Within PBE+D3(BJ), B3 BeSe (-3.6% [111] uniaxial strain, lateral dimensions fixed) is found to have a static permittivity of 7.5.
ordered Zr0.5Ti0.5Se2 (P-4m2, no. 115) was studied in PBE, where its density equals 5.496 g/cm³, its mean distance to the nearest neighbour equals 2.639 Å, its lattice constant a equals 4.559 Å, its lattice constant c equals 6.615 Å and its mean distance from the Se site to its 2 nearest neighbours equals 2.639 Å.
BaSnHf2O6 (Amm2) was studied in PBE, where its volume equals 14.8 Å³/atom.
Within WC, NbTiGe2 (Pmm2, no. 25) (at the lattice parameters of TiVGe2) is found to have a density of states within about 0.2 eV of the Fermi level of 0.476 states/eV per atom and a mean Fermi velocity of 5.439 10⁵ m/s.
Experiment gives unstrained ZnS (8H, P63mc) a band gap of 3.83 eV. 8H-ZnS (P63mc, no. 186) (under biaxial strain of +2% in the (0001) plane, other dimensions fixed) was studied in HSE06@PBE, where its calculated smallest direct gap equals 3.155 eV.
Experiment gives SnSe (Pnma) a formation enthalpy of -91 kJ/mol, or -0.47 eV/atom (298 K, thermochemical tables). rock-salt SnSe (Fm-3m) was studied in LDA, where its energy of formation equals -0.39 eV/atom.
Within PBE, ordered Sn0.5Si0.5O2 (C2, no. 5) (at 3 GPa) is found to have a lattice constant a of 5.013 Å, a lattice constant b of 9.223 Å, a lattice constant c of 8.483 Å, a density of 3.570 g/cm³, a mean distance to the nearest neighbour of 1.703 Å and a shortest distance from Si to its first shell of neighbours of 1.617 Å.
Within PBE, ordered Mg0.5Hg0.5Se (R3m, no. 160) (under biaxial strain of +1.6% in the (0001) plane, other dimensions fixed) (remark: without LO-TO splitting) is found to have a top optical phonon of 249 cm-1.